Crystal & Symmetry & System & Theory & Result & experiment \\
\hline
LiCuMn2O4 & P-1 & - & GGA-PBE & lattice constant a 3.235 Å; lattice constant b 5.235 Å; lattice constant c 5.844 Å; density 4.229 g/cm³; mean distance to the nearest neighbour 1.846 Å; shortest distance from Cu to its first shell of neighbours 1.819 Å & - \\
BiGeMg₁₀ & C2, monoclinic & under an applied pressure of 1.5 GPa & GGA-PBE & lattice constant a 10.87 Å; lattice constant b 5.428 Å; lattice constant c 9.459 Å; density 3.281 g/cm³; mean distance to the nearest neighbour 3.055 Å; shortest distance from Ge to its first shell of neighbours 3.025 Å & - \\
ordered GaP₀.₇₅Sb₀.₂₅ & Amm2, orthorhombic & uniaxial strain ∥ [100]: +1.5% & GGA-PBE & lattice constant a 4.074 Å; lattice constant b 8.047 Å; lattice constant c 11.32 Å; density 4.416 g/cm³; mean distance to the nearest neighbour 2.424 Å; shortest distance from P to its first shell of neighbours 2.371 Å & - \\
CrO₂Pd & C2/m, monoclinic & -1% isotropic strain within the (001) plane & GGA-PBEsol & lattice constant a 4.809 Å; lattice constant b 2.899 Å; lattice constant c 6.291 Å; density 7.430 g/cm³; mean distance to the nearest neighbour 1.961 Å; shortest distance from O to its first shell of neighbours 1.948 Å & - \\
high quartz (silicon(IV) oxide) & - & - & GGA-PBE & lattice constant a 5.131 Å; lattice constant c 5.613 Å; density 2.339 g/cm³; mean distance to the nearest neighbour 1.632 Å; shortest distance from Si to its first shell of neighbours 1.632 Å; longest distance from Si to its first shell of neighbours 1.632 Å & a = 5.038, c = 5.46 Å (high-quartz), density 2533 kg/m³ (β-quartz, high-temperature phase) \\
In2Ga2P3As & Pmm2 & -1% uniaxial strain along [100] & GGA-PBEsol & lattice constant a 3.980 Å; lattice constant b 8.070 Å; lattice constant c 5.769 Å; density 4.813 g/cm³; mean distance to the nearest neighbour 2.424 Å; shortest distance from Ga to its first shell of neighbours 2.373 Å & - \\
ScNbC2 & R-3m & -0.5% biaxial strain in the (0001) plane & GGA-PBEsol & lattice constant a 3.160 Å; lattice constant c 15.83 Å; density 5.892 g/cm³; mean distance to the nearest neighbour 2.231 Å; shortest distance from C to its first shell of neighbours 2.210 Å; longest distance from C to its first shell of neighbours 2.293 Å & - \\
Co₆Ge₅SiZr & P-6m2, hexagonal & uniaxial strain ∥ [1-100]: +0.5% & GGA-PBEsol & lattice constant a 4.996 Å; lattice constant c 7.649 Å; density 8.421 g/cm³; mean distance to the nearest neighbour 2.404 Å; shortest distance from Zr to its first shell of neighbours 2.610 Å; longest distance from Zr to its first shell of neighbours 3.162 Å & - \\
MoSe₈Ta₃ & Immm, orthorhombic & under an applied pressure of 20 GPa & GGA-PBEsol & lattice constant a 6.345 Å; lattice constant b 8.524 Å; lattice constant c 8.542 Å; density 9.133 g/cm³; mean distance to the nearest neighbour 2.416 Å; mean distance from the Se site to its 3 nearest neighbours 2.429 Å & - \\
Mn2CrCP & Cmcm & - & GGA-PBE & lattice constant a 3.048 Å; lattice constant b 9.636 Å; lattice constant c 7.187 Å & - \\
Ge₂Ni₃PdSi₂ & Pm, monoclinic & - & GGA-PBEsol & lattice constant a 5.294 Å; lattice constant b 3.442 Å; lattice constant c 5.790 Å; density 7.616 g/cm³; mean distance to the nearest neighbour 2.323 Å; β of the conventional cell 90.49 ° & - \\
rutile molybdenum(IV) oxide & - & - & GGA-PBE & lattice constant a 4.668 Å; lattice constant c 3.196 Å; density 6.100 g/cm³; mean distance to the nearest neighbour 2.012 Å; shortest distance from Mo to its first shell of neighbours 2.012 Å; longest distance from Mo to its first shell of neighbours 2.053 Å & a = 4.847, c = 2.814 Å (diffraction); MoO2 (rutile-type): density 6.47 g/cm³ \\